First-principles data

DFT (PBEsol) run on HfMoN2 [P-6m2, hexagonal] finished: mass per unit volume = 10.18 g/cm3, avg. NN distance rNN = 2.081 Å, lattice parameter a = 3.604 Å, length of lattice vector c = 4.389 Å
DFT (r2SCAN) run on As2Se3, sheet, +1.6% uniaxial strain along a shortest lattice vector (remark: doubtful: it relaxed to a cell whose proportions differ from the given one's by over 8%) finished: lowest ω_opt(Γ) (< 0 if imaginary) = 24.42 1/cm
PBE0+D4 run on Ca5CdO6 [Cm, monoclinic], -0.75% uniaxial strain along [100] finished: calculated Eg^dir = 4.669 eV
DFT (r2SCAN) run on MnCo2Cr2O8 [C2/m] finished: largest local magnetic moment (spin contribution) = 2.920 μB
DFT (PBE) run on wurtzite-derived ZnSiN2, -1% biaxial strain in the (010) plane finished: lowest ω_opt(Γ) (< 0 if imaginary) = 138.0 1/cm, mean clamped-ion dielectric constant = 5.117, polarization-averaged long-wavelength refractive index = 2.262; vs measured: ZnSiN2 (Pna21): refractive index 2.18 (film, at 676.4 nm, in the basal plane, TM guided mode, assumed to be n_y)
DFT (PBE) run on FePt5 [P-3m1, trigonal] finished: mass per unit volume = 18.85 g/cm3, avg. NN distance rNN = 2.703 Å, lattice parameter a = 2.770 Å, length of lattice vector c = 13.67 Å, average nearest-neighbor distance at the 12-coordinate Pt site = 2.792 Å
hybrid DFT (HSE06) run on CdSnI4, ultrathin sheet, on the lattice of PbSnI4 finished: EA = 3.79 eV
DFT (r2SCAN) run on ThB12 [Fm-3m, cubic], at 10 GPa finished: density of states within about 0.4 eV of the Fermi energy = 0.119 states/eV per atom
DFT (PBE) run on rock-salt CrN (remark: not the ground state) finished: bulk modulus B0 = 207 GPa; vs measured: bulk modulus 257 GPa (powder, 300 K, synchrotron X-ray diffraction in a large-volume press)
SCAN run on Ti4CP2 [P-62m, hexagonal] (remark: doubtful: it includes the strain energy of another functional's geometry) finished: enthalpy of formation = -1.18 eV/atom
PET-OMat-S (machine-learned potential) run on ordered Ta0.5Nb0.5C [P-6m2, hexagonal] finished: bulk modulus B0 = 270 GPa
DFT (PBE) run on Ge7Si [Amm2] finished: mean atomic volume = 23.5 Å³ per atom
DFT (r2SCAN) run on BaBe2FeO4 [P-62c, hexagonal] finished: magnetization M = 0.50 μB per atom
DFT (PBEsol) run on TaNbCN [Cm, monoclinic], -2.4% uniaxial strain along [010] finished: mean atomic volume = 10.6 Å³ per atom
vdW-DF-C09 run on ScB3N4 [Imm2] finished: density of states within about 0.2 eV of the Fermi energy = 0.173 states/eV per atom
PBE+D3(BJ) run on AgYF2I2 [R3m] finished: enthalpy of formation = -2.09 eV/atom
DFT (PBE) run on TiTaCo6 [P4/mmm, tetragonal], +3% biaxial strain in the (100) plane finished: calculated E_gap = 0.00 eV
DFT (r2SCAN) run on MgCdZn4O6 [P2/m, monoclinic], -0.8% biaxial strain in the (001) plane finished: longest Mg bond length in the first coordination shell = 2.178 Å
DFT (PBEsol) run on Li2SrSnS4 [I-42m], at 3 GPa (remark: doubtful) finished: conduction-band effective mass = 0.80 m₀
Stillinger-Weber (force field) run on Hg3S2Se [P3m1, trigonal] finished: mean atomic volume = 26.1 Å³ per atom
r2SCAN+D3(BJ) run on ordered GaSe0.5S0.5 [P-6m2, hexagonal] (remark: doubtful: it includes the strain energy of another functional's geometry) finished: enthalpy of formation = -0.75 eV/atom
MACE-MPA-0 (machine-learned potential) run on In3NPAs [P3m1, trigonal] finished: mean atomic volume = 23.7 Å³ per atom
PBE+U run on Eu4ZrAl15 [R-3m] finished: mean atomic volume = 20.2 Å³ per atom
DFT (PBEsol) run on V2AlGaO6 [R3] finished: magnetization M = 0.40 μB per atom
DFT-LDA run on cubic RbMgF3 (remark: doubtful) finished: directionally averaged hole effective mass (harmonic mean) = 2.551 m₀
MACE-MPA-0 (machine-learned potential) run on LaNdO3 [P3m1, trigonal] finished: mean atomic volume = 16.1 Å³ per atom
DFT (PBE) run on TiTaAg2 [P2/m, monoclinic] finished: mean atomic volume = 17.5 Å³ per atom
PET-OMat-S (machine-learned potential) run on PbSi5C5Sn [P3] finished: mean atomic volume = 13.6 Å³ per atom
DFT-LDA run on RbAlO2 [Fd-3m, cubic], +3% biaxial strain in the (110) plane (remark: doubtful) finished: directionally averaged hole effective mass (harmonic mean) = 1.432 m₀
GFN1-xTB (tight binding) run on SnSi7 [Cm], +4.5% uniaxial strain along [100] finished: elastic strain energy = 14.48 meV atom⁻¹, uniaxial stress (tension positive) = 4.501 GPa
PET-OMAD-S (machine-learned potential) run on Nb5MoC3B3 [P3m1, trigonal], at 2.5 GPa finished: mean atomic volume = 11.2 Å³ per atom
DFT (PBEsol) run on ordered Cd0.2Zn0.8S0.8Te0.1Se0.1 [Pm, monoclinic], +1.5% uniaxial strain along [100] finished: lattice parameter a = 6.876 Å, cell length b = 3.900 Å, length of lattice vector c = 16.24 Å, mass per unit volume = 4.663 g/cm3, avg. NN distance rNN = 2.360 Å, shortest center-to-vertex distance in the S coordination polyhedron = 2.299 Å